First-principles data

hybrid DFT (HSE06) run on NbMo8 in I4/mmm (remark: doubtful: it includes the strain energy of another functional's geometry) finished: formation energy per atom = -0.04 eV/atom
hybrid DFT (HSE06) run on CsLiHgSe2 in C2/m, neutral selenium-site vacancy (VSe), 30 atoms per supercell, pure elements as reference (remark: doubtful: it includes the strain energy of another functional's geometry) finished: defect formation enthalpy ΔH_f = 1.54 eV
DFT (r2SCAN) run on AuAg2Sn in I-4m2, substitutional palladium on the gold site (PdAu), 1-in-8 replacement finished: lattice parameter a = 4.334 Å, lattice constant c = 7.988 Å, ⟨d_NN⟩ (dopant site, 12-fold coordination) = 2.955 Å, relative change in mean atomic volume = -0.866 %
PET-OMat-S (machine-learned potential) run on CuAl2AsSe2 in I-4m2 (remark: without LO-TO splitting) finished: highest optical phonon frequency at Γ = 382 cm-1
DFT (r2SCAN) run on RbMgSbBr6 in P312 finished: average volume per atom = 37.2 Å3/atom
vdW-DF run on vysotskite (PdS) in P42/m, Bi substituting for Pd (site 3 of 3), 1 in 16 finished: calculated energy of the lowest unoccupied state relative to the highest occupied state = 0.000 eV
DFT (r2SCAN) run on Au6Ag in P4/mmm, substitutional nickel on the silver site (NiAg), 1-in-4 replacement finished: lattice parameter a = 3.982 Å, lattice constant c = 8.200 Å, ⟨d_NN⟩ (dopant site, 12-fold coordination) = 2.845 Å, relative change in mean atomic volume = -1.206 %
hybrid DFT (HSE06) run on CdZnSSe in Pm, neutral Se-on-S antisite (site 2 of 4), 32-atom cell finished: calculated width of the largest electronic gap close to E_F = 1.837 eV, calculated energy of the lowest unoccupied state relative to the highest occupied state = 1.837 eV; vs measured: Cd0.5Zn0.5S0.5Se0.5 (wurtzite, P63mc): band gap 2.45 eV (film, 300 K, optical transmission)